Computed values

ordered PbS0.75Se0.25 [Pmmm], -2.4% equibiaxial strain in (001) by PET-OMat-S (machine-learned potential) => volume 27.0 Å³ per atom
indium tungsten oxide (InWO3) [Pm-3m], ε_[001] = +1.5%, uniaxial by PET-OMat-S (machine-learned potential) => lowest optical phonon at the zone centre (negative if imaginary) 82.74 cm⁻¹
V2SeO6 [P4_2/mnm] by r²SCAN => largest spin moment on one atom 1.130 μB
platinum(IV) selenide, 2D sheet, +2.4% in-plane uniaxial strain perpendicular to the shortest lattice vector by GLLB-SC => hole mass (harmonic mean over directions) 1.348 m_e
Nb6CP5 [P2/m], at 3 GPa by PBEsol => lattice constant a 6.077 Å, lattice constant b 3.391 Å, lattice constant c 8.682 Å, density 6.724 g/cm³, mean distance to the nearest neighbour 2.359 Å, shortest distance from C to its first shell of neighbours 2.145 Å
WRu3 intermetallic [R-3m] by r²SCAN => density 14.02 g/cm³, mean distance to the nearest neighbour 2.650 Å, lattice constant a 8.646 Å, lattice constant c 2.673 Å, mean distance from the Ru site to its 8 nearest neighbours 2.656 Å
cesium hexaiodohafnate [Fm-3m] by PBE => volume 48.7 Å³ per atom [expt.: volume 43.46 Å³/atom (diffraction)]
H2HgSiO4 [Pm] by PBEsol => volume 8.6 Å³ per atom
Si2N2O [Cmc21], +1.5% biaxial strain in the (010) plane by PBE => longest distance from O to its first shell of neighbours 1.648 Å, strain normal to the (010) plane -0.743 %
C14 Laves phase TaCo2 by WC => density of states within about 0.4 eV of the Fermi level 1.397 states/eV per atom
ordered Ba0.5Sr0.5HfO3 [Fm-3m] by PBE => formation energy -3.46 eV per atom
wurtzite gallium(III) antimonide [P6_3mc], ε_[11-20] = -1.5%, uniaxial by PW91 => energy relative to the unstrained cell 1.585 meV/atom, uniaxial stress, positive in tension -1.187 GPa
Nb2CN [R-3m] by r²SCAN (remark: without LO-TO splitting) => highest zone-center phonon frequency 678 cm⁻¹
MnCoPd2 intermetallic [Pmmm], [001] axis strained by +1%, remaining dimensions unchanged by WC => net magnetic moment 1.59 μB per atom
SnZn2O3 [P63mc] by PBE => density 5.656 g/cm³, mean distance to the nearest neighbour 2.053 Å, lattice constant a 3.354 Å, lattice constant c 17.93 Å, mean distance from the Sn site to its 4 nearest neighbours 2.372 Å
ordered Ta0.5Nb0.5N [Imm2] by PBEsol (remark: doubtful) => static dielectric constant 25.6